Computed values

Compound & Symmetry & Case & experiment & Method & V/N [Å³/atom] \\
\hline
Cu4NH & P-43m & +2.4% biaxial strain in the (001) plane & - & PBE+D3(BJ) & 11 \\
cubic caesium cadmium chloride & - & (001) biaxial strain, ε = +1.5% & unstrained CsCdCl3 (Pm-3m): volume 28.12 Å³/atom (diffraction) & SevenNet-l3i5+D3(BJ) (machine-learned potential) & 30 \\
NiPdPt2Si4 & No. 6 & - & - & PET-OMAD-S (machine-learned potential) & 14 \\
bct tin & No. 139 & - & volume 29.51 Å³/atom (diffraction) & rVV10 & 29 \\
C2Ge2PbSi3 & No. 156 & - & - & GFN1-xTB (tight binding) & 17 \\
IrW5 & No. 65 & pressurized to 7.5 GPa & - & CHGNet 0.3.0 (machine-learned potential) & 16 \\
ordered CdS0.375Te0.625 & No. 156 & -1% uniaxial strain parallel to [0001] & - & PET-OMat-S (machine-learned potential) & 32 \\
AgBiEu & No. 194 & (0001) biaxial strain, ε = +1% & unstrained AgBiEu (P63/mmc): volume 27.94 Å³/atom (diffraction) & DFT (PBEsol) & 27 \\
ordered In0.5Ga0.5P0.5As0.5 & No. 115 & (001) biaxial strain, ε = -0.75% & - & DFT (LDA) & 23 \\
CuGeO2 & No. 129 & - & - & rVV10 & 14 \\
ordered Cd0.5Zn0.5S0.5Se0.5 & No. 156 & - & - & PET-OMat-S (machine-learned potential) & 25 \\
ordered InGa0.5Al0.5O3 & No. 8 & (001) biaxial strain, ε = +2% & - & DFT (PBEsol) & 12 \\
ThSb2 & P4/nmm & - & volume 28.97 Å³/atom (diffraction) & MACE-MPA-0 (machine-learned potential) & 30 \\
Ta3Ti & No. 166 & - & - & EAM (force field) & 18 \\
Ti3MoCN3 & Amm2 & - & - & GFN1-xTB (tight binding) & 9 \\
orthorhombic tridymite (silicon dioxide) & No. 20 & -0.75% uniaxial strain parallel to [100] & unstrained SiO2 (C2221): volume 15.08 Å³/atom (diffraction) & DFT (PBEsol) & 15 \\
AuNi & No. 12 & (100) biaxial strain, ε = -3% & - & DFT (PBE) & 14 \\
AsCrO7P & No. 4 & - & - & PBE+U & 14 \\
tungsten digermanide & No. 180 & - & - & SevenNet-0 (machine-learned potential) & 15 \\
ThCr2Si2-type Co2LaSi2 & - & - & volume 16.27 Å³/atom (diffraction) & DFT (PBE) & 16 \\
O6SnSr2Zr & No. 87 & - & - & rigid-ion Morse (force field) & 14 \\
Al4As4In3P3 & No. 160 & pressurized to 4.5 GPa & - & PBE+D3(BJ) & 23 \\
GaInO6Zn3 & No. 160 & +1.2% uniaxial strain parallel to [1-100] & - & DFT (PBEsol) & 12 \\
InGaSb2 & P3m1 & -2% biaxial strain in the (10-10) plane & - & PET-MAD-S 1.6 (machine-learned potential) & 31 \\
TiTaRuPt & Pmmm & - & - & PET-OMat-S (machine-learned potential) & 16 \\
Ge3Si3N8 & Pm & -0.75% biaxial strain in the (001) plane & - & DFT (PBEsol) & 11 \\
Ni2Sc2Sn & No. 127 & -0.75% uniaxial strain parallel to [001] & unstrained Ni2Sc2Sn (P4/mbm): volume 17.00 Å³/atom (diffraction) & PET-OMAD-S (machine-learned potential) & 16 \\
Li3Ni2O6Sb & No. 15 & - & Li3Ni2O6Sb (C2/m): volume 9.40 Å³/atom (298 K, diffraction) & DFT (PBE) & 10 \\
trigonal Te & P3121 & - & volume 33.99 Å³/atom (diffraction) & PET-OMat-S+D3(BJ) (machine-learned potential) & 33 \\
HfWC2 & Fd-3m & - & - & DFT (PBE) & 11 \\
TiS & P63/mmc & -1.5% uniaxial strain along [11-20] & unstrained TiS (P63/mmc): volume 15.18 Å³/atom (diffraction) & LAK & 15 \\
CaO2Zn & No. 115 & - & - & MACE-MPA-0+D3(BJ) (machine-learned potential) & 13 \\